First-principles data

crystal  space group  system  functional  remark  calculated band-gap energy [eV]  measured
B1 AlN  -  ε$_{biax}$ = +1% in the (001) plane, all other strains zero  HSE06  -  5.77  unstrained AlN (wurtzite, P63mc): band gap = 6.2 eV (298 K)
SnP  C2/m  -  HISS  -  1.03  -
Zn$_6$S$_3$Se$_2$Te  P3m1  ε$_{biax}$ = +1.5% in the (0001) plane, all other strains zero  HSE06  -  1.25  -
RbVCl$_6$  R$\bar{3}$  -  PBEsol  -  0.93  -
Ba3Bi2O5Se  P4/mmm  on the lattice of Ba3In2O5Se  GW (G0W0 from HSE06)  -  0.84  -
AgInGeSe$_4$  I$\bar{4}$  uniaxially strained by +1.5% along [001]  DD-r²SCANH  -  2.12  unstrained AgInGeSe4 (tetragonal): band gap = 1.58 eV
tetragonal PbTiO$_3$  P4mm  -  GW (G0W0 from HSE06)  -  3.84  -
SrSO$_4$  I4$_1$/amd  lattice parameters set to CaSO$_4$ values  LDA  -  6.71  -
1T-CrTe$_2$  -  -  HISS  -  0.00  -
Fr$_2$Li$_3$Br$_5$  C2/m  -  DD-RSH-CAM  -  7.30  -
1T-SnSe2  P-3m1  -  HSE12  -  1.57  band gap = 1.0 eV (CdI2 type (C6), indirect)
Ag2B2Te2SSe  C2  -  HSE06  -  1.64  -
ZrO$_2$  P4$_2$/nmc  uniaxially strained by +2% along [001]  HSE06  -  5.79  unstrained ZrO2 (tetragonal, P42/nmc): band gap = 5.8 eV
theta-Al$_2$O$_3$  -  -  M05-2X  -  10.24  band gap = 7.4 eV (θ)
LaAuCdSb2  P3m1  on the lattice of LaAuZnSb2  AM05  -  0.20  -
4H-SnS$_2$  P6$_3$mc  ε$_{biax}$ = +4.5% in the (0001) plane, all other strains zero  evGW0@r²SCAN  -  2.16  unstrained SnS2 (4-layer polytype, P63mc): band gap = 2.22 eV (optical absorption)
Al$_2$GaB$_2$P$_5$  Cm  -  HSE06  -  1.16  -
Sr$_2$CrWO$_6$  I4/m  -  HISS  doubtful  0.47  -
VCu  P4/mmm  lattice parameters set to VPt values  TM  -  0.00  -
AlBAs2  P-4m2  +1.6% uniaxial strain along [001]  MS2  -  0.93  -
AgCu$_2$GaS$_4$  I$\bar{4}$2m  -  HSE06  -  0.00  -
ScAu2Sn  P4/mmm  -  HISS+SOC  -  0.00  -
NbWGeC$_3$  P3m1  -  HSE06  -  0.00  -
K2NiF4-type Ca2SiO4  I4/mmm  +2.4% uniaxial strain along [110], other dimensions held  WC  -  4.29  -